crystal	space group	system	theory	remark	result	lab value
tetragonal ZrSc₄	I4/m	(110) facet, slab thickness = 5.1 Å	hybrid DFT (HSE06)	-	calculated VBM–CBM gap 0.00 eV	-
hexagonal Rh₆ScP₄	P6̄	Ag_Rh (11-fold site), 1 out of 18	DFT (r2SCAN)	doubtful: the cells may differ in a second way, such as a distortion that only some of them made, so their differences needn't come from the stated change	cell length a 6.978 Å; unit-cell parameter c 3.702 Å; ⟨dNN⟩ (dopant site, 11-fold coordination) 2.725 Å; change in cell volume per atom 1.212 %	-
tetragonal Zn₂AuMn	I4̄m2	-	DFT (r2SCAN)	-	density of states N(E) averaged over approximately EF ± 0.4 eV 0.341 states/eV per atom; spin polarization near EF -22.77 %; highest spin magnetic moment among all atomic sites 4.063 μ_B	-
monoclinic Nb₂GeO₆	Cc	Bi_Nb (site 2 of 2), 1 out of 8	r2SCANh	-	calculated widest band gap in the vicinity of the Fermi level 2.990 eV; calculated E_LUMO − E_HOMO 2.990 eV	-
tetragonal CoRh₈	I4/mmm	(001) facet, slab thickness = 7.5 Å	DFT (PBEsol)	not the ground state	surface energy 2.84 J/m^2	-
monoclinic ordered WS₀.₂₅Te₁.₇₅	Pm	neutral v_W (site 3 of 4), 24-atom supercell, referenced to the pure elements	r2SCAN+rVV10+SOC	doubtful: it includes the strain energy of another functional's geometry	ΔEf 2.58 eV	-
orthorhombic CoTiP	Pnma	(001) facet, slab thickness = 10.2 Å	hybrid DFT (HSE06)	doubtful: it includes the strain energy of another functional's geometry	surface energy 2.99 J/m^2	-
NaCl-type ScS	-	Na substituting for Sc, 1 in 16	r2SCAN+rVV10	-	density of states N(E) averaged over approximately EF ± 0.4 eV 0.483 states/eV per atom	-
tetragonal NiPt₂Co₂Fe₅	P4mm	(110) facet, slab thickness = 3.8 Å	DFT (r2SCAN)	-	⟨dNN⟩ 2.442 Å; film thickness (nucleus to nucleus) 2.134 Å; minimum nearest-neighbour distance 2.353 Å	-
NdTeCl	P4/nmm	(001) surface, 8.0 Å film	v2-sregTM	-	magnetization M 1.00 Bohr magnetons per atom	-
rhombohedral V₇Ti	R3̄m	Hf_Ti, 1 out of 4	DFT (PBEsol)	-	density of states N(E) averaged over approximately EF ± 0.4 eV 1.642 states/eV per atom	-
Hf3Te2	I4/mmm	Sc substituting for Hf (10-fold site), 1 in 15	HSE06+D3(BJ)	-	substitutional energy 0.05 eV	-
HCoO2	R-3m	neutral O vacancy, 64-atom cell, from the pure elements	DFT (r2SCAN)	-	ΔEf 3.46 eV	-
rhombohedral InRh₃Mg₃	R3̄m	Co_Rh, Co doping level: 16.7%	PBEsol+DMFT	-	highest long-lived on-site d-electron moment in the paramagnetic (PM) phase 0.543 μ_B; max. d-shell μ_inst 1.381 μ_B	-
orthorhombic Pt₂MoSi₃	Pmc2₁	-	DFT (PBEsol)	-	density of states N(E) averaged over approximately EF ± 0.4 eV 0.214 states/eV per atom	-
trigonal Ga₃ZnY₂	P3m1	neutral v_Y (site 1 of 2), 24-atom supercell, referenced to the pure elements	DFT (PBEsol)	doubtful: it relaxed to a cell whose proportions differ from the given one's by over 8%	ΔEf 2.60 eV	-
C54 TiGe₂	-	-	DFT (r2SCAN)	-	mean atomic volume 15.8 A^3/atom	volume = 15.97 Å³/atom (diffraction)
rhombohedral Sc₂PBi	R3̄m	Zr_Sc, 1 out of 14	r2SCAN+SOC	-	density of states N(E) averaged over approximately EF ± 0.4 eV 0.387 states/eV per atom	-
monoclinic Rh₂W	P2₁/m	-	hybrid DFT (HSE06)	-	calculated VBM–CBM gap 0.00 eV	-
cubic AgSbH₆	Fm3̄m	-	SevenNet-0 (machine-learned potential)	-	formation energy 0.28 eV atom⁻¹	-
orthorhombic Zn₂Sr₄La₃Ba	Amm2	-	DFT (r2SCAN)	-	density of states N(E) averaged over approximately EF ± 0.4 eV 1.125 states/eV per atom; alloy formation enthalpy from the I4/mmm parent compounds Ba₂Sr₂Zn and La₂Sr₂Zn 9.412 meV/atom	-
tetragonal CuSO₄	P4̄2c	neutral Arᵢ, 24-site supercell	hybrid DFT (HSE06)	-	total spin magnetic moment of the cell 4 μ_B; highest spin magnetic moment among all atomic sites 0.773 μ_B	-
rhombohedral AlV₂N	R3̄m	neutral Va_Al, 28-atom supercell, referenced to the pure elements	DFT (PBEsol)	-	ΔEf 2.32 eV	-
monoclinic Al₃B₅N₅P₃	Cm	neutral v_B (site 1 of 5), 32-atom supercell, referenced to the pure elements	r2SCAN+D3(BJ)	doubtful: the cell, or its vacuum, may be too small for this result	ΔEf 4.01 eV	-
trigonal HgGeSe	P3m1	(112̄0) facet, slab thickness = 3.9 Å	DFT (PBEsol)	-	⟨dNN⟩ 2.547 Å; film thickness (nucleus to nucleus) 2.163 Å; minimum nearest-neighbour distance 2.510 Å	-
orthorhombic MoTiHf₂N₂	Amm2	(010) facet, slab thickness = 7.5 Å	r2SCAN+D3(BJ)-ATM+SOC	-	calculated VBM–CBM gap 0.00 eV	-
hexagonal Ag₃Pd	P6₃/mmc	(101̄1) facet, slab thickness = 10.1 Å	HISS	-	calculated VBM–CBM gap 0.00 eV	-
trigonal La₂H₂Cl₃I	P3m1	Br_Cl (site 2 of 3), 1 out of 12	SevenNet-0+D3(BJ) (machine-learned potential)	-	substitutional energy 0.41 eV	-
cubic Pd₇Ca	Fm3̄m	neutral v_Ca, 32-site supercell, μ_Pd at the Pd-rich limit	DFT (r2SCAN)	-	ΔEf 0.96 eV	-
Mg5Zn4Al4	I4/m	(101) surface, 7.6 Å film	PBEsol+D3(BJ)	doubtful	density of states N(E) averaged over approximately EF ± 0.2 eV 0.421 states/eV per atom	-
orthorhombic Ga₄FeSr	Pmma	-	DFT (r2SCAN)	-	density of states N(E) averaged over approximately EF ± 0.4 eV 0.401 states/eV per atom; spin polarization near EF -34.69 %; highest spin magnetic moment among all atomic sites 1.923 μ_B	-
orthorhombic FeNb₅	Cmmm	-	MACE-MPA-0 (machine-learned potential)	-	G_VRH 41.61 GPa; isotropic Young's modulus in the Voigt–Reuss–Hill (VRH) scheme 116.5 GPa; VRH Poisson's ratio 0.399; vL (polycrystal) 5.420 km/s; polycrystalline transverse sound velocity 2.220 km/s; elastic Debye temperature θD 290.6 K	-